First-principles data

Crystal & Space group & Case & Functional & Remark & Result & measured \\
\hline
HfO$_6$V$_2$ & C2/m, No. 12 & substitutional antimony impurity at the vanadium site, 1 out of 6 & DFT-HSE06 & - & lattice parameter a 10.45 Å; unit-cell parameter b 3.458 Å; c-axis lattice parameter 7.099 Å; average bond length at the dopant site (5 nearest neighbors) 2.062 Å; relative change in volume per atom 3.063 % & - \\
CsNa5Bi2 & P3m1 & (11-20) surface, 10.9 Å film & DFT (LDA) & - & IP 2.74 eV & - \\
CuNi$_4$ & I4/m, No. 87 & (110) surface plane, film thickness 3.9 Å & DFT-PBEsol & - & electron work function 4.62 eV & - \\
CCrNNb & R3m, No. 160 & neutral chromium-on-niobium antisite defect, 28-site supercell, all Δμ = 0 relative to the elemental phases & SevenNet-l3i5 (machine-learned potential) & - & E$_f$ 0.70 eV & - \\
Cl$_3$IN$_4$U$_4$ & I4mm, No. 107 & - & DFT-PBEsol & - & total magnetic moment per atom 0.67 μ_B/atom & - \\
α-SnS & Pnma & Mo substituting for Sn, 1 in 16 & DFT-r2SCAN & doubtful: the moment doesn't fit the electron count, so bands are partly filled on this k-mesh & total magnetic moment per cell 3.678 Bohr magnetons; maximum local spin moment 2.409 Bohr magnetons & - \\
CaSe$_4$Y$_2$ & Imma, No. 74 & (110) surface plane, film thickness 5.8 Å & HSEsol+SOC & doubtful: it includes the strain energy of another functional's geometry & surface energy γ 0.44 J/m^2 & - \\
Mg$_2$Pd & I4$_1$/amd, No. 141 & neutral missing palladium atom, 48-atom simulation cell & DFT-r2SCAN & - & density of states N(E) averaged over approximately E$_F$ ± 0.4 eV 0.379 states/eV per atom & - \\
hexagonal C40 titanium disilicide & - & (11$\bar{2}$0) surface plane, film thickness 3.9 Å & vdW-DF2 & - & electron work function 3.76 eV & TiSi2 (Fddd): work function 4.53 eV (photoemission in ultrahigh vacuum) \\
astatine & Cmce, No. 64 & 2D form, layer count 3 & HSE06+D3 & - & IP 6.07 eV & - \\
AuCo$_2$Te$_4$ & I4$_1$/amd, No. 141 & neutral oxygen at an interstitial site, 28-atom simulation cell & EV93 & - & density of states N(E) averaged over approximately E$_F$ ± 0.4 eV 0.408 states/eV per atom & - \\
SnTi$_8$ & I4/mmm, No. 139 & neutral carbon at an interstitial site, 27-site supercell, μ_Sn at the Sn-rich limit & DFT (LDA) & doubtful: it includes the strain energy of another functional's geometry & E$_f$ -2.16 eV & - \\
Zr2InS4 & P2/m & neutral In interstitial, 28-atom cell, from the pure elements & DFT-PBEsol & - & E$_f$ -0.02 eV & - \\
ordered Sn$_{0.375}$Ge$_{0.375}$Si$_{0.25}$ & Pmm2, No. 25 & substitutional thallium impurity at the tin site (next to 4 Si), 1 out of 12 & DFT-HSE06 & doubtful: it includes the strain energy of another functional's geometry & substitutional energy 0.98 eV & - \\
LaMgY & I4mm, No. 107 & (100) surface plane, film thickness 9.4 Å & DFT-HSE06 & - & electron work function 2.93 eV & - \\
Cu$_7$Nb$_6$ & R$\bar{3}$m, No. 166 & (10$\bar{1}$1) surface plane, film thickness 4.2 Å & HISS & - & computed band gap 0.00 eV & - \\